First-principles data

At the DFT (PBE) level, SmVO4 (space group I41/amd) shows a cell volume per atom of 14.4 Å^3/atom. Experiment gives it a volume of 13.89 Å³/atom (diffraction).
At the r2SCAN0 level, Na2LiAlF6 (space group Fm-3m) shows a theoretical electronic band gap of 10.62 eV.
At the DFT (r2SCAN) level, LaZnIn (space group P63mc) shows a shear modulus of 41 GPa and a Young's modulus of elasticity of 101 GPa.
At the hybrid DFT (HSE06) level, BNI (space group Aem2) shows a theoretical electronic band gap of 1.45 eV.
According to r2SCAN+rVV10, CsSn2I5 (space group P4/mmm) has a crystal density of 4.88 g/cm3 and a crystal binding energy relative to isolated atoms of 2.64 eV/atom.
At the r2SCAN+U level, Mg2V3O5 (space group R3m) shows a magnetic moment per atom of 0.00 Bohr magnetons per atom.
According to r2SCAN+U, Sr5Co2Fe2O11 (space group C2/m) has a formation energy of -2.32 eV/atom.
At the r2SCAN+rVV10 level, CsPdCl3 (space group Pm-3m) shows a theoretical electronic band gap of 0.32 eV.
At the DFT (r2SCAN) level, AgLuAu2Cl6 (space group P-1) shows a formation energy of -1.25 eV/atom.
According to r2SCAN+U, NaNiO2 (space group I-42d) has a highest magnetic moment on any atom of 1.84 μB, a μ_0M_s of 0.00 T and an energy of the lowest non-ferromagnetic order relative to the ferromagnetic state of -117 meV per magnetic atom. In the lab, NaNiO2 (monoclinic Jahn-Teller distorted layered structure, C2/m) shows an ordered moment of 1 μB (powder, for Ni, neutron diffraction).
At the DD-RSH-CAM level, calcite-type AlBO3 (space group R-3c) shows a theoretical electronic band gap of 10.39 eV.
At the r2SCAN+U level, Na2CrTcO6 (space group P21/c) shows a highest magnetic moment on any atom of 2.09 μB, a μ_0M_s of 0.00 T, an absolute DOS spin polarization at EF of 0.0 % and an energy of the lowest non-ferromagnetic order relative to the ferromagnetic state of -137 meV per magnetic atom.